C15 Zn₂Hf / revTPSS / formation energy per atom: -0.26 eV per atom
BaMn₂Sb₂ (barium manganese antimonide) (I4/mmm) / SCAN / formation energy per atom: -0.66 eV per atom
K2Mo2O7 (P-1) / r2SCAN+D4 / formation energy per atom: -2.27 eV per atom
sperrylite (PtAs₂) / r²SCAN / formation energy per atom: -0.59 eV per atom [measured: formation enthalpy = -175.7 kJ/mol (powder, 298 K, torsion effusion decomposition pressures)]
Ba₂GdInSe₅ (barium gadolinium indium selenide) (Cmc2₁) / HSEsol / formation energy per atom: -1.86 eV per atom
Lu-Ni compound LuNi (Pnma), geometry: r2SCAN / RPA / formation energy per atom: -0.44 eV per atom [measured: formation enthalpy = -95 kJ/mol (give or take 0.023, by high-temperature direct synthesis calorimetry)]
D022 Al₃Nb / B3LYP / formation energy per atom: -0.54 eV per atom
bixbyite Lu₂O₃ / BLYP / formation energy per atom: -3.69 eV per atom [measured: formation enthalpy = -1878 kJ/mol (powder, 298 K, combustion calorimetry)]
gamma-WAg₂O₄ (Fd-3m) / GGA-PBEsol / formation energy per atom: -1.21 eV per atom [measured: WAg2O4 (phase not stated): formation enthalpy = -221.2 kcal/mol (298 K)]
cryolite-type YK₃F₆ (P2₁/c) / HSEsol / formation energy per atom: -3.48 eV per atom
Pb₂V₂O₁₁Se₂ (P-1) / GGA-PBEsol / formation energy per atom: -1.61 eV per atom
Ga4SnSe7 (Pc) / HSE06+D3 (remark: D3 may have made this false) / formation energy per atom: -0.66 eV per atom
CdCl2-type CoCl₂ / PET-OMATPES (a learned potential that was trained on r2SCAN), at its own relaxed structure and not DFT's / formation energy per atom: -1.02 eV per atom [measured: formation enthalpy = -325.5 kJ/mol, or -1.125 eV/atom (CdCl2 type)]
Na₇Co₂O₆ (sodium cobalt oxide) (C2/c) / r2SCAN+D4 / formation energy per atom: -1.46 eV per atom
Pb₃Bi₂S₆ (lead bismuth sulfide) (Cmcm) / HSE06+D3 / formation energy per atom: -0.51 eV per atom
NaH (Fm-3m) / optB86b-vdW / formation energy per atom: -0.27 eV per atom [measured: formation enthalpy = -13.7 kcal/mol (rock-salt, 298 K)]